DFT results

Measurements on AlGaO3 (alloy, R-3c) find a band gap of 6.45 eV (film, XPS energy-loss onset).
Q: What does GW (G0W0 from PBE) give for rhombohedral AlGaO3 (No. 160) (+1.6% biaxial strain in the (11-20) plane)?
A: The computed E_gap is 4.91 eV.